{"formula": "cadmium phosphorus triselenide", "sg": "R-3", "xc": "r²SCAN+rVV10", "volume [Å³/atom]": 24.8}
{"formula": "SnPtZr6", "sg": "Pm-3", "xc": "r2SCAN", "volume [Å³/atom]": 21.1}
{"formula": "Al4CoEr2Ge2", "sg": "I4/mmm", "xc": "r2SCAN", "volume [Å³/atom]": 17.9}
{"formula": "GaHo", "sg": "Cmcm", "xc": "r2SCAN", "volume [Å³/atom]": 23.3}
{"formula": "Ti8SrBa7O24", "sg": "I4mm", "xc": "r2SCAN", "volume [Å³/atom]": 12.8}
{"formula": "Fe2(C2O4)(HPO4)2·2H2O", "sg": "P-1", "xc": "r²SCAN+rVV10", "volume [Å³/atom]": 10.1, "expt.": "volume = 10.45 Å³/atom (293 K, diffraction)"}
{"formula": "Tm2BaO4", "sg": "Pnma", "xc": "r2SCAN", "volume [Å³/atom]": 14.9}
{"formula": "Sr3Al2O6", "sg": "R32", "xc": "r2SCAN", "volume [Å³/atom]": 15.3}
{"formula": "Hf3Zr2Ni2", "sg": "C2/m", "xc": "r2SCAN", "volume [Å³/atom]": 19.2}
{"formula": "LaFe2AsN", "sg": "Cmcm", "xc": "r2SCAN", "volume [Å³/atom]": 15.5}
{"formula": "Cu4Er3Si4", "sg": "Immm", "xc": "r2SCAN", "volume [Å³/atom]": 16.3}
{"formula": "Ga6Ba2O11", "sg": "Pnnm", "xc": "r2SCAN", "volume [Å³/atom]": 13.6}
{"formula": "Nd2CoGe2", "sg": "C2/m", "xc": "r2SCAN", "volume [Å³/atom]": 21.8}
{"formula": "BaMgSe2O6", "sg": "P21/c", "xc": "r²SCAN+rVV10", "volume [Å³/atom]": 15.9}
{"formula": "rock-salt ZrS", "sg": "Fm-3m", "case": "no spin", "xc": "r2SCAN", "volume [Å³/atom]": 17.8, "expt.": "ZrS (P4/nmm): volume = 19.88 Å³/atom (diffraction)"}
{"formula": "Sb2TeSe2", "sg": "R-3m", "xc": "r²SCAN+rVV10", "volume [Å³/atom]": 28.9, "expt.": "Sb2TeSe2 (R3m): volume = 28.79 Å³/atom (diffraction)"}
{"formula": "CaLiSb", "sg": "Pnma", "xc": "r²SCAN+rVV10", "volume [Å³/atom]": 24.2}
{"formula": "BaNiSi", "sg": "P21/c", "xc": "r2SCAN", "volume [Å³/atom]": 23.8}
{"formula": "Sn2IrLi", "sg": "Fm-3m", "xc": "r2SCAN", "volume [Å³/atom]": 17.5}
{"formula": "FeCuO3", "sg": "R-3", "xc": "r²SCAN+U+rVV10", "volume [Å³/atom]": 9.7}
{"formula": "Ra2As2O7", "sg": "P-1", "xc": "r2SCAN", "volume [Å³/atom]": 17.7}
{"formula": "AlInZn3O6", "sg": "R3m", "xc": "r2SCAN", "volume [Å³/atom]": 11.4}
{"formula": "cesium trifluoromethoxide", "sg": "P21/c", "xc": "r²SCAN+rVV10", "volume [Å³/atom]": 17.1}
{"formula": "TcSi7O16", "sg": "P1", "xc": "r²SCAN0", "volume [Å³/atom]": 15.4}
{"formula": "Rh7Tb4As6", "sg": "Im-3m", "xc": "r2SCAN", "volume [Å³/atom]": 17.2}
{"formula": "W3Mo4", "sg": "I4/mmm", "xc": "r2SCAN", "volume [Å³/atom]": 15.8}
{"formula": "ordered Mg0.75Hg0.25S", "sg": "I-42m", "xc": "r²SCAN+rVV10", "volume [Å³/atom]": 23.2}
{"formula": "GaY3Si3", "sg": "Imm2", "xc": "r2SCAN", "volume [Å³/atom]": 21.0}
{"formula": "AlSc5", "sg": "Cmmm", "xc": "r2SCAN", "volume [Å³/atom]": 23.0}
{"formula": "Pr2SiN3", "sg": "Cmce", "xc": "r2SCAN", "volume [Å³/atom]": 14.6}
{"formula": "Nb4PtCo2Se12", "sg": "C2/m", "xc": "r²SCAN+rVV10", "volume [Å³/atom]": 21.3}
{"formula": "ordered Ba0.5Sr0.5O", "sg": "I41/amd", "xc": "r2SCAN", "volume [Å³/atom]": 19.2}